Computed values

At the GGA-PBEsol level, orthorhombic PdNiSi₂(010) in Pmmn (9.9 Å thick) shows a workfunction of 4.82 eV.
According to GGA-PBEsol, monoclinic CuSn₄AuBi₄(100) in C2 (13.2 Å thick) has a density of electronic states g(E) within roughly 0.2 eV on either side of the Fermi level of 0.454 states/eV per atom.
At the r2SCAN+D3(BJ) level, a neutral interstitial hydrogen atom (Hᵢ) in trigonal ordered W₀.₅Mo₀.₅Se₂ in P3̄m1 (36-atom supercell, elemental reference states) (remark: doubtful) shows a ΔE_f of 1.29 eV.
According to GGA-PBEsol, a neutral nitrogen vacancy (VN) in trigonal GaAlNAs in P3m1 (36-atom supercell, elemental reference states) has a ΔE_f of 1.27 eV.
According to HSE06@PBE, trigonal Na₂PdC₂(112̄0) in P3̄m1 (6.7 Å thick) has an ionization energy of 4.84 eV.
At the GGA-PBE level, arsenic substituting for tellurium (AsTe) in 1T-PtTe₂ (1 of 18 replaced) shows a substitutional energy of 0.26 eV.
According to GGA-PBE, a neutral copper-on-aluminum antisite defect (CuAl) in θ-Al₂Cu in I4/mcm (Al-rich environment, 24 atoms per supercell) has a ΔE_f of 0.94 eV.
At the GGA-PBEsol level, a neutral Si-on-Ge antisite in SnGe2SiO8 in C2/m (36-atom cell) shows an avg. 1NN radial relaxation around the defect (+ outward, − inward) of -0.075 Å and a largest displacement of a host atom of 0.090 Å.
At the GGA-PBE level, tetragonal ordered Hf₀.₅Zr₀.₅O₂ in I4̄m2 shows a lattice parameter a of 4.018 Å, a c-axis lattice parameter of 10.68 Å, a density of 6.428 g cm⁻³, a mean nearest-neighbour distance of 2.075 Å and a minimum nearest-neighbour distance of 2.070 Å.
At the HSE06@PBE level, monoclinic In₂Ga₃AlP₆ in Pm shows a computed electronic band gap of 1.82 eV.
At the GGA-PBEsol level, InGaAs2 in P3m1 shows a lattice parameter a of 4.140 Å and a c-axis lattice parameter of 13.70 Å.
At the AM05 level, scheelite-type LuVO₄ shows a computed largest spacing between adjacent energy levels near the Fermi level of 2.440 eV and a computed energy gap between occupied and unoccupied states of 2.440 eV. Experiment gives LuVO4 (I41/amd) a band gap of 3.76 eV (optical absorption).
According to PBEsol+D3(BJ), orthorhombic Ga₃AsSb₂(010) in Imm2 (6.4 Å thick) has an ionization energy of 4.76 eV.
At the GGA-PBE level, InAlZnO4 in Cm shows an electron band mass of 0.25 m_e.
According to PBEsol0, BiBr3 in C2/m has a computed electronic band gap of 4.06 eV.
According to PET-OMAD-S (machine-learned potential), cubic ordered HgTe₀.₂₅Se₀.₇₅ in P4̄3m has a modulus of rigidity (Hill average) of 13.78 GPa, a Young's modulus (Voigt–Reuss–Hill average) of 37.68 GPa, a highest Gamma-point phonon wavenumber of the calculated cell of 161.6 1/cm, an enthalpy of mixing ΔH_mix from the F4̄3m end members HgTe and HgSe of 7.097 meV/atom, a Poisson's ratio ν_H in the Hill approximation of 0.367 and a longitudinal acoustic velocity (polycrystalline average) of 2.864 km/s.
At the DFT-LDA level, TlSe-type InTe(100) (8.6 Å thick) shows a computed electronic band gap of 0.63 eV. As measured, bulk InTe (I4/mcm) has a band gap of 0.22 eV (polycrystal, optical absorption).
According to r2SCAN meta-GGA, rhombohedral YTaC₂(112̄0) in R3̄m (9.7 Å thick) has an E_surf of 2.43 J/m2.
At the GGA-PBE level, a (010) slab of InSn (parent-cubic {110} orientation, thickness of about 10 Å, with replacement of the outermost indium by thallium) (remark: doubtful) shows a density of electronic states g(E) within roughly 0.2 eV on either side of the Fermi level of 0.541 states/eV per atom.
At the PET-OMat-S (machine-learned potential) level, orthorhombic CoCu in Pmmn shows a K_0 of 166 GPa.
According to GGA-PBEsol, the (110) surface of L10 FePt in P4/mmm (9.5 Å film) has an E_surf of 2.56 J/m2.
According to GGA-PBEsol, orthorhombic HfTaSi(010) in Ima2 (9.5 Å thick) has an E_surf of 3.19 J/m2.
At the r2SCAN0 level, a neutral tin vacancy (VSn) in rhombohedral TiSn₃S₈ in R3̄m (24-site supercell) shows a computed largest spacing between adjacent energy levels near the Fermi level of 2.540 eV and a computed energy gap between occupied and unoccupied states of 2.540 eV.
At the HSE06@PBE level, monoclinic Li₃AlGa₂S₃Se₃(010) in Cm (5.5 Å thick) shows a CBM depth below vacuum of 3.08 eV.